Calculated properties

[r2SCAN] ZnSc9N10 [P-3m1]: atomic volume = 11.8 Å3/atom
[HSE06] Li8Mg3CdSi4Te16 [P-4]: computed energy band gap = 2.50 eV
[HSE06] LuI3 [R-3c]: computed energy band gap = 3.58 eV; vs experiment: LuI3 (R-3): band gap 4.2 eV
[r2SCAN] PdU2S4 [Fdd2]: atomic volume = 21.6 Å3/atom; vs experiment: volume 21.10 Å³/atom (diffraction)